Calculated properties

crystal  symmetry  system  experiment  functional  remark  result
Mo₄(P₄O₁₃)(PO₄)(P₂O₇)  No. 2  -  -  r2SCAN+U  -  shear elastic modulus 43 GPa; E-modulus 110 GPa
MnPd₅S (manganese palladium sulfide)  No. 123  -  -  r²SCAN  -  cell volume per atom 15.2 Å^3/atom
Bi₈VSi₇O₂₈  No. 1  -  -  r²SCAN  -  calculated density 6.37 g/cm^3; ΔE vs. competing phases 53 meV per atom; E_coh per atom 5.29 eV per atom
HfTaB₂ (hafnium tantalum boride)  No. 38  -  -  r²SCAN  -  net magnetization 0.00 μB/atom
Ni₂HfGe (nickel hafnium germanide)  No. 225  -  -  r²SCAN  -  net magnetization 0.00 μB/atom
Sc₂Co₅B₄ (scandium cobalt boride)  No. 69  -  -  r²SCAN  -  shear elastic modulus 121 GPa; E-modulus 306 GPa
Ni  Fm-3m  -  -  r²SCAN  -  heat of formation 0.00 eV per atom
Nd2Sn2O7  Fd-3m  -  formation enthalpy = -2.884 eV/atom (drop solution calorimetry with the oxides' enthalpies)  r2SCAN0  -  heat of formation -2.82 eV per atom
LaWBO₆  No. 4  -  -  r2SCAN+rVV10  -  heat of formation -2.94 eV per atom
Ca₂MgSi₂O₇  No. 113  -  density = 2.9375 g/cm³ (melilite, 298 K, X-ray density)  r2SCAN+rVV10  -  calculated density 3.00 g/cm^3; ΔE vs. competing phases 24 meV per atom; E_coh per atom 6.25 eV per atom
Ag₃BiSe₄ (silver bismuth selenide)  No. 12  (110) facet  -  r2SCAN+rVV10  -  work function Φ 5.33 eV
(103) AgCu₂SbTe₄ surface  No. 121  -  -  r2SCAN+rVV10  -  specific surface energy 0.45 J m⁻²
Ca₂In₂S₅ (calcium indium sulfide)  No. 164  -  -  QSGW with the vertex  -  vertex-corrected QSGW band gap 2.44 eV; lowest direct QP bandgap (QSGW incl. vertex correction) 2.44 eV
Ti₈Sn₄ON₃  No. 164  -  -  r²SCAN  -  elongation of the Wulff polyhedron 1.17; flatness of the Wulff construction 1; Wulff area ratio A_{hkl}/A_total for the dominant form 41.6 %; average surface energy γ_avg of the Wulff particle 1.23 J m⁻²; 5 nm particle formation energy -1.074 eV per atom; Wulff shape sphericity Ψ 0.93
Heusler Ni2MnSb  Fm-3m  -  -  r²SCAN  -  elongation of the Wulff polyhedron 1; flatness of the Wulff construction 1; average surface energy γ_avg of the Wulff particle 1.042 J m⁻²; 5 nm particle formation energy -0.074 eV per atom; Wulff shape sphericity Ψ 0.91
NaSc(SO₄)₂  No. 12  -  -  r2SCAN+rVV10  -  net magnetization 0.00 μB/atom
ordered Mg₀.₅Hg₀.₂₅Zn₀.₂₅S  No. 121  -  -  HSE  -  calculated VBM–CBM gap 2.79 eV
MgCuSn intermetallic  No. 216  (110) facet  -  r²SCAN  -  work function Φ 4.29 eV
AgCdVO₄ (silver cadmium vanadium oxide)  No. 62  -  -  HSE  -  calculated Eg (direct) 3.63 eV; calculated fundamental gap including spin–orbit effects 3.50 eV
Rh₆CuIn₃Ga₂ intermetallic  No. 65  -  -  r²SCAN  -  bulk modulus 186 GPa
PrAg2Zn3  P6/mmm  (11-21) surface  -  r²SCAN  on (11−21), next to Pr and Zn  r2SCAN dissociative adsorption energy of CH₄ (adjacent fragments) 0.17 eV
Ba8Pt8MoTe7O48  P312  -  -  r2SCANh  -  heat of formation -1.59 eV per atom
CuVO₄ (copper vanadium oxide)  No. 74  -  -  r2SCAN+U+rVV10  -  cell volume per atom 10.6 Å^3/atom
chalcopyrite ZnSiSb₂  -  spin polarisation off  -  r2SCAN+rVV10  -  calculated density 5.16 g/cm^3; E_coh per atom 3.02 eV per atom
MgSn₂O₅ (magnesium tin oxide)  No. 63  -  -  r2SCAN, with faces that a learned potential relaxed and DFT didn't  -  energy of formation of a 5 nm nanocrystal based on surface slabs optimised with an ML potential instead of DFT -1.960 eV per atom
Pt₄Ag intermetallic  No. 166  (011̄8) facet  -  r²SCAN  -  specific surface energy 1.55 J m⁻²
ScRhSi (scandium rhodium silicide)  No. 62  neutral Rh monovacancy (V_{Rh})  -  r²SCAN  -  net magnetic moment of the vacancy supercell relative to the pristine supercell 0.00 μ_B
TiTaN₂ (titanium tantalum nitride)  No. 123  (110) facet  -  RPA, on RPBE's structures  -  RPA adsorption energy of CO -0.85 eV
Sc₈Ti₉SnB₃₆ (scandium titanium tin boride)  No. 166  -  -  r²SCAN  -  cell volume per atom 9.3 Å^3/atom
Cu₅₄Ag₁₈F (copper silver fluoride)  No. 99  spin polarisation off  -  r²SCAN  -  cell volume per atom 13.0 Å^3/atom
Fe3ZnSb8  P2/m  (212) surface  -  r²SCAN  -  work function Φ 4.62 eV
MnNi7  Fm-3m  -  -  GGA-PBEsol  -  heat of formation -0.02 eV per atom